Calculated properties

When ScWC2 (P63/mmc) is calculated with PET-OMat-S (machine-learned potential), the lowest optical phonon at the zone centre (negative if imaginary) is 92.08 cm⁻¹.
We ran optB88-vdW on Mg2CdWTe6 (Imm2, orthorhombic) (remark: doubtful: it includes the strain energy of another functional's geometry) and found that its formation energy is -0.08 eV/atom.
When cubic barium titanium oxide (Pm-3m, cubic) (optimization started from an orthorhombic Pmmm cell) is calculated with DFT (PBE), the volume is 13.1 Å³/atom. When it is measured, the volume is 12.87 Å³/atom (diffraction).
We ran HSE06@PBE on GeSi2N4 (P21/m) (+0.8% uniaxial strain along [010]) and found that its calculated smallest direct gap is 5.351 eV.
We ran SevenNet-0 (machine-learned potential) on indium(II) sulfide (InS) (I4/mcm, tetragonal) (uniaxial [001] strain of +1.5%) and found that its energy relative to the unstrained cell is 1.075 meV/atom and its uniaxial stress, positive in tension is 0.891 GPa.
We ran hybrid DFT (HSE06) on an isolated sheet of GeSb2SeTe3 (uniaxial strain εxx = -1%, x ∥ shortest lattice vector) (remark: doubtful) and found that its electron affinity is 4.59 eV.
When Y3Sc2InN6 (P2/m, monoclinic) (uniaxial [100] strain of +0.75%) is calculated with PET-OMat-S+D3(BJ) (machine-learned potential), the energy relative to the unstrained cell is 0.603 meV/atom and the uniaxial stress, positive in tension is 2.007 GPa.
We ran DFT (PBE) on MgS (P3m1) (+2% biaxial strain in the (0001) plane) (remark: without LO-TO splitting) and found that its highest zone-center phonon frequency is 398 cm-1. When unstrained MgS (Fm-3m) is measured, the highest zone-centre phonon is 240 cm⁻¹ (infrared spectroscopy).
We ran PET-OMat-S (machine-learned potential) on TiCoNiSi3 (R3m) and found that its elastic constant C44 is 65.80 GPa, its Poisson's ratio (Hill average) is 0.325, its longitudinal speed of sound in a polycrystal is 6.792 km/s, its transverse speed of sound in a polycrystal is 3.460 km/s and its elastic Debye temperature is 481.5 K.
When TaNb2N3 (P-6m2) (-1.5% biaxial strain in the (0001) plane) is calculated with PET-OMat-S (machine-learned potential), the volume is 10.8 Å³/atom.
When SrAl2TiO6 (R32, rhombohedral) is calculated with DFT (PBEsol), the hole mass (harmonic mean over directions) is 1.323 m_e.
We ran DFT (PBEsol) on NiAg2In (P3m1, trigonal) (P = 4 GPa) and found that its density of states within about 0.2 eV of the Fermi level is 0.521 states/eV per atom and its mean Fermi velocity is 5.542 10⁵ m/s.
When TaNb3N4 (Imm2) (-1.2% biaxial strain in the (001) plane) is calculated with DFT (PBEsol), the lattice constant a is 2.919 Å, the lattice constant b is 10.90 Å, the lattice constant c is 5.158 Å, the density is 10.43 g/cm³, the mean distance to the nearest neighbour is 2.174 Å and the shortest distance from Nb to its first shell of neighbours is 2.177 Å.
We ran DFT (LDA) on cubic NaTaO3 (Pm-3m) (remark: doubtful) and found that its hole mass (harmonic mean over directions) is 1.611 m_e.
We ran DFT (PBE) on a sheet of CrPS4 and found that its electron affinity is 4.96 eV.
We ran PET-MAD-S 1.6 (machine-learned potential) on Y3ScCu4 (Im-3m, cubic) (-1.5% (001) biaxial strain) and found that its volume is 19.5 Å³/atom.
We ran revTPSS on Ba2TiSnO6 (Fm-3m, cubic) (remark: doubtful: it includes the strain energy of another functional's geometry) and found that its formation energy is -2.74 eV/atom.
We ran rSCAN on RuSi (P63/mmc) (started as NiAs type) and found that its density of states within about 0.2 eV of the Fermi level is 0.475 states/eV per atom and its mean Fermi velocity is 2.355 10⁵ m/s.
We ran DFT (PBE) on KNaNb2O6 (R3m) (+1.2% shear strain between [0001] and [1-100]) and found that its mean distance to the nearest neighbour is 2.031 Å, its shortest distance from Na to its first shell of neighbours is 2.543 Å and its longest distance from Na to its first shell of neighbours is 2.570 Å.
When Cu3Au-type Ni3Mn is calculated with MACE-MPA-0 (machine-learned potential), the volume is 11.4 Å³/atom. As measured, it has a volume of 11.60 Å³/atom (diffraction).
When SnZn3O4 (C2/m, monoclinic) is calculated with DFT (LDA), the lowest optical phonon at the zone centre (negative if imaginary) is -91.96 cm⁻¹.
We ran MS2 on magnesium germanium nitride (MgGeN2) (P3m1, trigonal) (-2.25% (0001) biaxial strain) and found that its energy relative to the unstrained cell is 13.85 meV/atom and its mean in-plane stress, positive in tension is -8.099 GPa.
When zinc-blende stannous sulfide is calculated with PET-MAD-S 1.6 (machine-learned potential), the formation energy is -0.12 eV/atom. In the lab, SnS (Pnma) shows a formation enthalpy of -100 kJ/mol (298 K).
When RuCoNiSi6 (P3m1) (at 5 GPa) is calculated with DFT (PBE), the volume is 13.4 Å³/atom.